{"formula": "Hf3TaS7Se", "sg": "P3m1", "case": "neutral Hf vacancy (site 3 of 3), 36-atom cell, from the pure elements", "xc": "r²SCAN+D3(BJ)", "E_form [eV]": 7.73}
{"formula": "Ga5PAs4", "sg": "I-4m2, no. 119", "case": "(1 0 0) surface plane, 4.0 Å film", "xc": "DFT-PBEsol", "γ_surf [J m⁻²]": 0.58}
{"formula": "ZrHf4S2Se8", "sg": "P3m1, no. 156", "case": "substitutional Lu on the Hf site (site 4 of 4), 1 in 12", "xc": "HSE06+D3(BJ)", "calculated E_LUMO − E_HOMO [eV]": 0.000}
{"formula": "delafossite InAgO2", "case": "substitutional Te on the Ag site, 14.3% Te", "xc": "DFT-PBEsol", "calculated width of the largest electronic gap close to E_F [eV]": 0.328, "calculated E_LUMO − E_HOMO [eV]": 0.000, "experimental value": "undoped InAgO2 (3-layer polytype, R-3m): band gap 2.05 eV (powder, diffuse reflectance)"}
{"formula": "HfZrS3Te", "sg": "Pm", "case": "sheet, 1 layer", "xc": "r²SCAN+D3(BJ)", "calculated bandgap [eV]": 0.27}
{"formula": "Sn2Pb3S2Te3", "sg": "Cm, no. 8", "xc": "DFT (r2SCAN)", "remark": "doubtful: it includes the strain energy of another functional's geometry", "formation energy per atom [eV atom⁻¹]": -0.44}
{"formula": "Sn3Pt2", "sg": "P63/mmc, no. 194", "case": "substitutional Ru on the Sn site (10-fold site), 5.56% Ru", "xc": "DFT (r2SCAN)", "unit-cell parameter a [Å]": 4.331, "cell length c [Å]": 13.12, "⟨d_NN⟩ (dopant site, 10-fold coordination) [Å]": 2.973, "relative variation of the volume per atom [%]": -1.343}
{"formula": "W8Ta2Ti", "case": "(001) film, about 14 Å thick (on the ordered crystal's own axes), with Nb for the outermost W", "xc": "DFT (r2SCAN)", "E_vac − E_F [eV]": 3.73}
{"formula": "Zr2TiS2Se4", "sg": "P3m1", "case": "neutral Zr-on-Se antisite (site 2 of 4), 36-atom cell", "xc": "rVV10", "remark": "doubtful: a label or description may not fit the structure that was computed", "mean density of states in a window of roughly ±0.4 eV centred on E_F [states/eV per atom]": 0.544}
{"formula": "RhHfSi", "sg": "Pnma, no. 62", "case": "(0 0 1) surface plane, 11.1 Å film", "xc": "hybrid DFT (HSE06)", "mean density of states in a window of roughly ±0.2 eV centred on E_F [states/eV per atom]": 0.593}
{"formula": "Li12Ta3BiO16", "sg": "R3m", "xc": "DFT (r2SCAN)", "remark": "doubtful", "hole effective mass (harmonic mean over directions) [m_e]": 2.694}
{"formula": "Al3Zn2NiY3", "sg": "P-62m, no. 189", "case": "neutral He at an interstitial site, 27-atom cell, from the pure elements", "xc": "DFT (LDA)", "remark": "doubtful: it includes the strain energy of another functional's geometry", "E_form [eV]": 1.57}
{"formula": "Au3Cu2", "sg": "C2/m", "case": "(001) surface, 4.5 Å film", "xc": "optB88-vdW", "remark": "doubtful: the k-mesh, or the interpolation on it, may be too coarse", "E_vac − E_F [eV]": 5.02}
{"formula": "Co2Ir3W", "sg": "C2/m, no. 12", "case": "(1 1 0) surface plane, 10.1 Å film", "xc": "DFT-PBEsol", "γ_surf [J m⁻²]": 3.28}
{"formula": "Zn4Au2Mg3", "sg": "C2/m, no. 12", "case": "substitutional Hg on the Zn site (next to 2 Au, 6 Mg and 2 Zn), 1 in 16", "xc": "r²SCAN+SOC", "remark": "doubtful: it includes the strain energy of another functional's geometry", "ΔE_sub [eV]": -0.08}
{"formula": "CdO", "sg": "Pm-3n, no. 223", "case": "(1 1 0) surface plane, 8.8 Å film", "xc": "hybrid DFT (HSE06)", "calculated bandgap [eV]": 1.98, "experimental value": "bulk CdO (Fm-3m): optical gap 2.5 eV (direct)"}
{"formula": "CsCu4S3", "sg": "P4/mmm", "case": "neutral Cs vacancy, 32-atom cell", "xc": "HSE12s", "mean density of states in a window of roughly ±0.4 eV centred on E_F [states/eV per atom]": 0.424}
{"formula": "FeMn2Ge3", "sg": "Cmmm, no. 65", "case": "neutral Ge vacancy (site 1 of 2), 36-atom cell, from the pure elements", "xc": "hybrid DFT (HSE06)", "remark": "doubtful: it includes the strain energy of another functional's geometry", "E_form [eV]": 1.53}
{"formula": "Pt9NbZr2", "sg": "P4/mmm, no. 123", "case": "neutral C at an interstitial site, 24-atom cell", "xc": "v2-sregTM", "remark": "doubtful: the average over energy may be far from the value at the Fermi level itself, and can even change the other way", "mean density of states in a window of roughly ±0.4 eV centred on E_F [states/eV per atom]": 0.453}
{"formula": "Sn3Mn2O8", "sg": "C2/m, no. 12", "case": "substitutional P on the O site (next to 3 Sn), 1 in 16", "xc": "hybrid DFT (HSE06)", "calculated E_LUMO − E_HOMO [eV]": 1.624, "net μ_spin per cell [μB]": 19, "maximum local spin moment [μB]": 4.349}
{"formula": "NbTi2Sb", "sg": "P4/mmm, no. 123", "xc": "MACE-MPA-0 (machine-learned potential)", "remark": "without LO-TO splitting", "top zone-centre optical mode [1/cm]": 197}
{"formula": "InScS2", "sg": "R-3m, no. 166", "xc": "PET-OMAD-S (machine-learned potential)", "isotropic shear modulus μ (Hill approximation) [GPa]": 29.18, "Young's modulus E in the Hill approximation [GPa]": 73.78, "c11 [GPa]": 93.75, "c12 [GPa]": 24.37, "c13 [GPa]": 32.56, "c33 [GPa]": 104.8}
{"formula": "Zn9Au2Ca3", "sg": "C2/m, no. 12", "xc": "DFT-PBEsol", "mean density of states in a window of roughly ±0.4 eV centred on E_F [states/eV per atom]": 0.390}
{"formula": "TaZrHfSe6", "sg": "R3, no. 146", "case": "sheet, 1 layer", "xc": "r²SCAN+D3(BJ)", "energy of cleavage [J m⁻²]": 0.38}